* AlRhSr₂ (R3m): HISS+SOC calculated band gap 0.00 eV
* Hg5S2Se3 (R3m), on the lattice of Cd5S2Se3: M08-HX calculated band gap 2.24 eV
* ZrOHI (R-3m), on the lattice of ThOHI: r2SCAN+rVV10 calculated band gap 2.77 eV
* PbSrO₂ (Pmmn), keeping the SrSnO₂ lattice: DD-r2SCANH calculated band gap 2.77 eV
* Al₄Ir₅RuMo₂ (I4/mmm), ε = +1.6% along [100], all other strain components zero: HSE06 calculated band gap 0.00 eV
* CuAuZn₄ (P4/mmm), keeping the Pd₄AuCu lattice: LDA (VWN) calculated band gap 0.00 eV
* TlInPbBr2I2 (Cm): r2SCANh calculated band gap 2.56 eV
* β1-AlCu₃ (Fm-3m), ε = +2% along [001], all other strain components zero: HSE06 calculated band gap 0.00 eV
* Zn₂SnCdTe₄ (I-4): GW (G0W0 from HSE06) calculated band gap 1.21 eV
* Li4AgCl5 (R3m): TASK calculated band gap 4.37 eV
* In2Al4P3Sb3 (P3m1): r2SCAN+SOC calculated band gap 0.00 eV
* antimonselite (Sb₂Se₃), +2% uniaxial strain parallel to [001]: B3PW91 calculated band gap 2.02 eV [observed: unstrained Sb2Se3 (orthorhombic, Pnma): band gap 1.2 eV]
* TlLiCl₂ (Cmcm), biaxially strained by +3% in the (010) plane, cell otherwise fixed: HSE06 calculated band gap 4.38 eV
* Sn2GePb5 (Cmm2): GGA-PBEsol calculated band gap 0.00 eV
* Rh₂TiHfBa₂As₄ (C222), keeping the Ba₂HfTiRh₂P₄ lattice: HSE06 calculated band gap 0.00 eV
* Zr₃YN₄ (Cmmm): HSE06 calculated band gap 0.00 eV
* MoNiSn (P63/mmc): HSE06 calculated band gap 0.00 eV
* Pb₂RbCsSTe₂ (Cm): r²SCAN calculated band gap 1.16 eV
* In₄NAs₃ (Cm): optB88-vdW calculated band gap 0.00 eV
* Y2Co4SiGeAs2 (Amm2): PBEsol+SOC calculated band gap 0.00 eV
* RbC2N2I3 (Pmmn): HSE03 calculated band gap 3.92 eV
* Ca2AsP3N8 (P1): DD-RSH-CAM calculated band gap 5.58 eV
* WP2 (Cmc21), +2% biaxial strain in the (100) plane, other dimensions held: HSE06 calculated band gap 0.00 eV [observed: unstrained WP2 (Cmc21): band gap 0 eV (a metal, no gap)]
* ZnCu₂I₄ (I-42m): HSE06 calculated band gap 3.09 eV [observed: ZnCu2I4 (I-42m): band gap 3.1 eV (film, optical absorption)]